Simulation summary

beta-elemental tin (biaxial ε_∥ = -2%, (001) plane) was studied in PET-MAD-S 1.6 (machine-learned potential) (remark: without LO-TO splitting), where its highest phonon wavenumber at q = 0 (without LO–TO splitting) equals 129 cm⁻¹. In experiments on unstrained Sn (β-Sn, I41/amd), the highest zone-centre phonon is 132.5 cm⁻¹ (Γ5 mode, neutron scattering).

monoclinic Pt2Ni6GeSi7 in Pm was studied in PBE, where its electronic density of states near the Fermi level (within about 0.4 eV) equals 0.307 states/eV per atom.

orthorhombic magnesium germanium nitride was studied in PBEsol, where its mean atomic volume equals 11.8 Å3/atom.

Within PET-MAD-S 1.6 (machine-learned potential), W2Mo in P-3m1 (+0.75% biaxial strain in the (0001) plane) is found to have a lowest Γ-point phonon frequency excluding acoustic modes (imaginary reported as negative) of 156.4 cm⁻¹.

α-nickel(II) molybdate was studied in r2SCAN, where its highest spin moment of any atom equals 1.680 μB. Experimentally, NiMoO4 (C2/m) has an ordered moment of 1.45 μB (for Ni, 1.5 K, neutron powder diffraction).

orthorhombic Pd3Ag3Sn2 in Pmm2 was studied in MACE-MPA-0 (machine-learned potential), where its lowest Γ-point phonon frequency excluding acoustic modes (imaginary reported as negative) equals 55.01 cm⁻¹.

tetragonal Hg4ZnSeTe4 in I-4 was studied in SevenNet-l3i5 (machine-learned potential), where its VRH shear modulus G equals 13.40 GPa, its VRH-averaged elastic modulus E equals 35.89 GPa, its C11 equals 51.36 GPa, its C12 equals 27.78 GPa, its C13 equals 32.20 GPa and its C33 equals 47.12 GPa.

Within PBE+U, trigonal Eu3Tl4Si6 in P-3m1 is found to have a mean atomic volume of 26.0 Å3/atom.